First-principles data

MgP2 in Pna21 / DFT (r2SCAN) / shear modulus: 25 GPa / Young's modulus: 65 GPa
MgTe6O13 in R-3 / DFT (r2SCAN) / shear modulus: 35.1 GPa / Young's modulus: 84 GPa
swedenborgite BaCaFe4O7 in Pna21 / r2SCAN+U / shear modulus: 33 GPa / Young's modulus: 90 GPa
delafossite copper gallium oxide / r2SCAN+U / shear modulus: 63 GPa / Young's modulus: 168 GPa
Fe3AlC in R-3m / DFT (r2SCAN) / shear modulus: 83 GPa / Young's modulus: 212 GPa
VFe in Pm-3m / DFT (r2SCAN) / shear modulus: 95 GPa / Young's modulus: 219 GPa; vs experimental value: shear modulus 65.6 GPa (ultrasonic pulse-echo)
CrIr3 in Pm-3m / DFT (r2SCAN) / shear modulus: 219 GPa / Young's modulus: 533 GPa
ZrNb2C2 in C2/c / DFT (r2SCAN) / shear modulus: 111 GPa / Young's modulus: 283 GPa
Sc7Ge2Te2 in Imm2, no spin / DFT (r2SCAN) / shear modulus: 42.8 GPa / Young's modulus: 108 GPa
Ti2GaC MAX phase in P63/mmc / DFT (r2SCAN) / shear modulus: 119 GPa / Young's modulus: 283 GPa
Sr2MnO4 in I4/mmm / DFT (r2SCAN) / shear modulus: 85 GPa / Young's modulus: 211 GPa
CaSnSe2 in P4/mmm / r2SCAN+rVV10 / shear modulus: 31 GPa / Young's modulus: 79 GPa
Ti4Zn2O in Fd-3m / DFT (r2SCAN) / shear modulus: 72 GPa / Young's modulus: 187 GPa
K4P2O6·4H2O in Cc / r2SCAN+rVV10 / shear modulus: 14 GPa / Young's modulus: 38 GPa
3R-silver ferrite / r2SCAN+U / shear modulus: 41 GPa / Young's modulus: 112 GPa
Ti2Ni-type Hf2Rh / DFT (r2SCAN) / shear modulus: 50 GPa / Young's modulus: 136 GPa